Computed values

## BaCa2Al (P4/mmm)
HSE results
stiffness matrix element C13: 13.26 GPa
stiffness matrix element C33: 32.49 GPa
stiffness matrix element C44: 13.02 GPa
Poisson's ratio (Hill): 0.213
longitudinal wave velocity of the polycrystalline aggregate: 3.628 km/s
isotropic aggregate V_S: 2.190 km/s

## Pt5AuIn2 (I4/mmm)
GGA-PBEsol results
remark: without LO-TO splitting
highest phonon wavenumber at q = 0 (without LO–TO splitting): 188 1/cm

## TaWMo2C4 (Pmm2)
GGA-PBEsol results
remark: without LO-TO splitting
highest phonon wavenumber at q = 0 (without LO–TO splitting): 742 1/cm

## CdGeAs2 (cadmium germanium diarsenide) (C2)
r2SCAN-L results
computed E_gap: 0.00 eV
expt.: CdGeAs2 (phase not stated): band gap = 0.53 eV (crystalline state, from electrical measurements)

## Sc2SnAs (R-3m)
GGA-PBEsol results
Poisson's ratio (Hill): 0.289
longitudinal wave velocity of the polycrystalline aggregate: 4.875 km/s
isotropic aggregate V_S: 2.654 km/s
elastic Debye temperature θ_D: 314.8 K

## CaIr2BP (I4mm)
r2SCAN+rVV10 results
formation enthalpy: -0.78 eV/atom

## Zr5VAu2 (P-4m2)
GGA-PBEsol results
remark: not the ground state
density of electronic states g(E) within roughly 0.2 eV on either side of the Fermi level: 0.887 states/eV per atom
near-E_F spin polarization: -8.36 %
highest spin magnetic moment among all atomic sites: 0.753 μ_B

## Ti2VSi2 (P4/mbm), -1% uniaxial strain along [110]
MACE-MPA-0 (machine-learned potential) results
remark: without LO-TO splitting
highest phonon wavenumber at q = 0 (without LO–TO splitting): 428 1/cm

## MgAu2F8 (C2/m)
optB88-vdW results
V/N: 13.8 Å3/atom
expt.: MgAu2F8 (P21/c): volume = 14.02 Å³/atom (diffraction)

## Nb2Ru (I4/mcm)
r²SCAN results
V/N: 17.2 Å3/atom

## MgTiGa2 (P4/mmm)
r²SCAN results
V/N: 16.2 Å3/atom

## Be3ZnS2Se2 (R3m), -4.5% biaxial strain in the (0001) plane, other dimensions held
HSE06+BSE results
BSE refractive index at 589 nm: 2.495